First-principles data

According to DFT-PBE, cubic CaY (Pm-3m, #221) (-3% strain applied along the [110] axis) (remark: without LO-TO splitting) has a highest Γ-point phonon frequency of 178 1/cm. At the PET-OMat-S (machine-learned potential) level, cubic Zr$_3$Al (Pm-3n, #223) (remark: without LO-TO splitting) shows a highest Γ-point phonon frequency of 239 1/cm. According to PET-MAD-S 1.6 (machine-learned potential), rhombohedral HfSi$_4$CGe$_4$ (R3m, #160) (remark: without LO-TO splitting) has a highest Γ-point phonon frequency of 756 1/cm. According to DFT-PBE, rock-salt LiBr (Fm-3m) (remark: without LO-TO splitting) has a highest Γ-point phonon frequency of 142 1/cm. Measurements on LiBr (Fm-3m) find a highest zone-centre phonon of 170 cm⁻¹ (film, far-infrared transmission). At the DFT (LDA) level, AgInAsCl (P3m1) (+2% biaxial strain in the (0001) plane) (remark: without LO-TO splitting) shows a highest Γ-point phonon frequency of 234 1/cm. According to MACE-MPA-0 (machine-learned potential), ZrTa2N3 (I4/mmm) (remark: without LO-TO splitting) has a highest Γ-point phonon frequency of 535 1/cm. According to DFT-PBEsol, orthorhombic LuHf$_2$Zr (Pmm2, #25) (remark: without LO-TO splitting) has a highest Γ-point phonon frequency of 154 1/cm. According to DFT-PBEsol, TiNbAl2 (Pmmm) (remark: without LO-TO splitting) has a highest Γ-point phonon frequency of 318 1/cm. At the DFT (r2SCAN) level, cubic C (carbon) (Fd-3m, #227) (-0.5% strain applied along the [110] axis) (remark: without LO-TO splitting) shows a highest Γ-point phonon frequency of 1337 1/cm. In the lab, unstrained C (diamond, Fd-3m) shows a highest zone-centre phonon of 1332 cm⁻¹ (single crystal, T2g, Raman). At the PET-MAD-S 1.6 (machine-learned potential) level, WZ indium monophosphide (under 0.5 GPa pressure) (remark: without LO-TO splitting) shows a highest Γ-point phonon frequency of 326 1/cm. As measured, InP (zinc blende, F-43m) at ambient pressure has a highest zone-centre phonon of 305 cm⁻¹ (single crystal, 300 K, Raman scattering). At the DFT-PBE level, tetragonal KLaSn$_2$O$_6$ (P4/mmm, #123) (remark: without LO-TO splitting) shows a highest Γ-point phonon frequency of 699 1/cm. At the r²SCAN+D3(BJ) level, BaNaAgSnSe4 (C2) (at 1 GPa) (remark: without LO-TO splitting) shows a highest Γ-point phonon frequency of 244 1/cm. According to DFT-PBEsol, hexagonal Ca$_3$SeTe$_2$ (P-6m2, #187) (remark: without LO-TO splitting) has a highest Γ-point phonon frequency of 255 1/cm. According to PET-OMat-S (machine-learned potential), orthorhombic ZrTa$_3$C$_4$ (Pmm2, #25) (remark: without LO-TO splitting) has a highest Γ-point phonon frequency of 629 1/cm. According to PBE+D3(BJ), epsilon-indium(II) selenide ((0001) in-plane biaxial strain of -2.4%) (remark: without LO-TO splitting) has a highest Γ-point phonon frequency of 232 1/cm. In experiments on unstrained InSe (P-6m2), the highest zone-centre phonon is 226 cm⁻¹ (Raman scattering). At the DFT-PBE level, trigonal LaAgZnAs$_2$ (P3m1, #156) (+5.4% shear, axes [1-100] and [0001]) (remark: without LO-TO splitting) shows a highest Γ-point phonon frequency of 187 1/cm. According to DFT-PBE, HfC (Fm-3m) (on the lattice of TaC) (remark: without LO-TO splitting) has a highest Γ-point phonon frequency of 529 1/cm. At the MACE-MPA-0 (machine-learned potential) level, hexagonal Ni$_6$MoSi$_6$ (P6/mmm, #191) ((0001) in-plane biaxial strain of +2.4%) (remark: without LO-TO splitting) shows a highest Γ-point phonon frequency of 421 1/cm. According to MACE-MPA-0 (machine-learned potential), tetragonal GeGa$_2$Te$_4$ (I-4m2, #119) (remark: without LO-TO splitting) has a highest Γ-point phonon frequency of 154 1/cm. At the PW91 level, hexagonal nickel monotelluride (+1% biaxial (0001) strain at constant perpendicular cell length) (remark: without LO-TO splitting) shows a highest Γ-point phonon frequency of 167 1/cm. According to MACE-MPA-0 (machine-learned potential), WSiC2 (P-4m2) (remark: without LO-TO splitting) has a highest Γ-point phonon frequency of 698 1/cm. At the SevenNet-l3i5 (machine-learned potential) level, trigonal ordered Hg$_{0.5}$Zn$_{0.5}$S (P3m1, #156) (at the lattice parameters of HgZnSe$_2$) (remark: without LO-TO splitting) shows a highest Γ-point phonon frequency of 246 1/cm. According to PET-MAD-S 1.6 (machine-learned potential), monoclinic ordered In$_{0.75}$Ga$_{0.25}$P$_{0.75}$Sb$_{0.25}$ (Pm, #6) (remark: without LO-TO splitting) has a highest Γ-point phonon frequency of 323 1/cm. At the PET-OMat-S (machine-learned potential) level, monoclinic LaTaO$_4$ (lanthanum orthotantalate) (P2/c, #13) (remark: without LO-TO splitting) shows a highest Γ-point phonon frequency of 766 1/cm. When LaTaO4 (P21/c) is measured, the highest zone-centre phonon is 832 cm⁻¹ (polycrystal, 97.5% dense, infrared reflectivity fit). At the DFT-PBEsol level, CdHgTe2 (P-4m2) (at 3 GPa) (remark: without LO-TO splitting) shows a highest Γ-point phonon frequency of 167 1/cm. At the PET-OMat-S+D3(BJ) (machine-learned potential) level, monoclinic TaNb$_2$Bi$_3$ (Cm, #8) (remark: without LO-TO splitting) shows a highest Γ-point phonon frequency of 215 1/cm. According to PET-OMat-S (machine-learned potential), Ni3WO6 (R3) (remark: without LO-TO splitting) has a highest Γ-point phonon frequency of 765 1/cm. At the SevenNet-0 (machine-learned potential) level, monoclinic ordered WGe$_{0.5}$Si$_{1.5}$ (C2/m, #12) (remark: without LO-TO splitting) shows a highest Γ-point phonon frequency of 336 1/cm. According to Stillinger-Weber (force field), a free-standing 2D crystal of WSeTe (both in-plane lattice constants changed by +4.5%) (remark: without LO-TO splitting) has a highest Γ-point phonon frequency of 344 1/cm. At the DFT-PBEsol level, wurtzite AlN (P63mc) (-1% biaxial strain in the (0001) plane) (remark: without LO-TO splitting) shows a highest Γ-point phonon frequency of 724 1/cm. When AlN (F-43m) is measured, the highest zone-centre phonon is 646 cm⁻¹ (film, infrared spectroscopic ellipsometry). According to PET-OMAD-S (machine-learned potential), cubic strontium titanium trioxide ((110) in-plane biaxial strain of +2.4%) (remark: without LO-TO splitting) has a highest Γ-point phonon frequency of 512 1/cm. When unstrained SrTiO3 (cubic perovskite, Pm-3m) is measured, the highest zone-centre phonon is 544 cm⁻¹ (single crystal, 300 K, infrared ellipsometry). According to DFT-PBEsol, BC2P (Pmm2) (remark: without LO-TO splitting) has a highest Γ-point phonon frequency of 1025 1/cm.